Calculated properties

[PET-OMAD-S (machine-learned potential)] antiperovskite AlSc3C: polycrystalline P-wave velocity = 7.981 km/s, transverse wave speed cT in a polycrystalline solid = 5.027 km/s, Debye temperature from elastic constants = 630.5 K
[PBEsol] AuCs in Pm-3m, #221, +2.4% biaxial strain in the (110) plane: polycrystalline P-wave velocity = 1.750 km/s, transverse wave speed cT in a polycrystalline solid = 1.008 km/s, Debye temperature from elastic constants = 100.0 K; vs experimental value: unstrained AuCs (CsCl type, Pm-3m): Debye temperature 72 K (from Moessbauer data, at 1 bar, Au-197 Moessbauer)
[PET-OMAD-S (machine-learned potential)] Heusler InNi2Sc: polycrystalline P-wave velocity = 5.011 km/s, transverse wave speed cT in a polycrystalline solid = 2.550 km/s, Debye temperature from elastic constants = 346.6 K
[PBEsol] B2 WMo: polycrystalline P-wave velocity = 5.761 km/s, transverse wave speed cT in a polycrystalline solid = 3.103 km/s, Debye temperature from elastic constants = 413.3 K
[PBEsol] rock-salt BaS, -2.4% biaxial strain in the (110) plane: polycrystalline P-wave velocity = 4.438 km/s, transverse wave speed cT in a polycrystalline solid = 2.461 km/s, Debye temperature from elastic constants = 260.0 K
[PET-OMAD-S (machine-learned potential)] B2 AuMg in Pm-3m: polycrystalline P-wave velocity = 3.463 km/s, transverse wave speed cT in a polycrystalline solid = 1.726 km/s, Debye temperature from elastic constants = 223.2 K
[PET-OMAD-S (machine-learned potential)] AlCuRu in F-43m, #216: polycrystalline P-wave velocity = 5.072 km/s, transverse wave speed cT in a polycrystalline solid = 1.600 km/s, Debye temperature from elastic constants = 221.7 K
[PBE] AlB3N4 in P-43m, #215: polycrystalline P-wave velocity = 13.57 km/s, transverse wave speed cT in a polycrystalline solid = 8.396 km/s, Debye temperature from elastic constants = 1436 K
[LDA] L12 SnPd3, on the lattice of Pd3Pb: polycrystalline P-wave velocity = 4.481 km/s, transverse wave speed cT in a polycrystalline solid = 2.247 km/s, Debye temperature from elastic constants = 297.9 K
[PET-OMAD-S (machine-learned potential)] In4Sb3As in P-43m: polycrystalline P-wave velocity = 3.535 km/s, transverse wave speed cT in a polycrystalline solid = 1.909 km/s, Debye temperature from elastic constants = 198.0 K
[PET-OMAD-S (machine-learned potential)] AlSb: polycrystalline P-wave velocity = 4.521 km/s, transverse wave speed cT in a polycrystalline solid = 2.632 km/s, Debye temperature from elastic constants = 282.5 K; vs experimental value: longitudinal speed of sound 4.91 km/s, transverse speed of sound 2.84 km/s, Debye temperature 292 K (zincblende, 300 K)
[PBEsol] ZnO in F-43m, +2% uniaxial strain along [001]: polycrystalline P-wave velocity = 5.868 km/s, transverse wave speed cT in a polycrystalline solid = 2.609 km/s, Debye temperature from elastic constants = 385.0 K; vs experimental value: unstrained ZnO (P63mc): transverse speed of sound 2.86 km/s (298 K); unstrained ZnO (wurtzite, P63mc): Debye temperature 400 K (300 K); unstrained ZnO (zincite, P63mc): longitudinal speed of sound 6.4 km/s
[MACE-MPA-0 (machine-learned potential)] antiperovskite InLa3N: polycrystalline P-wave velocity = 3.975 km/s, transverse wave speed cT in a polycrystalline solid = 2.202 km/s, Debye temperature from elastic constants = 244.1 K
[PBEsol] cubic ZnS, +6.75% shear strain between [001] and [110]: polycrystalline P-wave velocity = 5.434 km/s, transverse wave speed cT in a polycrystalline solid = 2.852 km/s, Debye temperature from elastic constants = 355.1 K; vs experimental value: unstrained ZnS (F-43m): transverse speed of sound 2.78 km/s (from the shear modulus and density); unstrained ZnS (sphalerite, F-43m): Debye temperature 310 K; unstrained ZnS (β, F-43m): longitudinal speed of sound 5.51 km/s
[PET-MAD-S 1.6 (machine-learned potential)] SnCuSc in F-43m, #216: polycrystalline P-wave velocity = 4.948 km/s, transverse wave speed cT in a polycrystalline solid = 2.880 km/s, Debye temperature from elastic constants = 351.4 K
[PBEsol] Al3PN2 in Cmc21, #36: polycrystalline P-wave velocity = 9.289 km/s, transverse wave speed cT in a polycrystalline solid = 5.153 km/s, Debye temperature from elastic constants = 726.8 K
[PBEsol] Al4PN3 in P-43m, #215: polycrystalline P-wave velocity = 9.440 km/s, transverse wave speed cT in a polycrystalline solid = 5.263 km/s, Debye temperature from elastic constants = 749.3 K
[PBEsol] InAlN2 in R-3m, +2.25% shear strain between [1-100] and [0001]: polycrystalline P-wave velocity = 7.622 km/s, transverse wave speed cT in a polycrystalline solid = 4.454 km/s, Debye temperature from elastic constants = 673.7 K
[PET-OMAD-S (machine-learned potential)] B4PN3 in Cm, #8: polycrystalline P-wave velocity = 13.29 km/s, transverse wave speed cT in a polycrystalline solid = 8.363 km/s, Debye temperature from elastic constants = 1415 K
[PET-OMAD-S (machine-learned potential)] Na2Te in Fm-3m: polycrystalline P-wave velocity = 3.243 km/s, transverse wave speed cT in a polycrystalline solid = 1.774 km/s, Debye temperature from elastic constants = 185.9 K
[PBEsol] Ti3ScN4 in Pm-3m, #221: polycrystalline P-wave velocity = 10.13 km/s, transverse wave speed cT in a polycrystalline solid = 6.118 km/s, Debye temperature from elastic constants = 943.8 K
[PBEsol] SnGe in F-43m, +0.8% biaxial strain in the (001) plane: polycrystalline P-wave velocity = 4.069 km/s, transverse wave speed cT in a polycrystalline solid = 2.343 km/s, Debye temperature from elastic constants = 252.9 K
[PET-MAD-S 1.6 (machine-learned potential)] vacancy-ordered double perovskite Rb2PtCl6 in Fm-3m: polycrystalline P-wave velocity = 2.490 km/s, transverse wave speed cT in a polycrystalline solid = 1.423 km/s, Debye temperature from elastic constants = 155.4 K
[PBEsol] Na4BrCl3 in Pm-3m, #221: polycrystalline P-wave velocity = 4.216 km/s, transverse wave speed cT in a polycrystalline solid = 2.403 km/s, Debye temperature from elastic constants = 279.9 K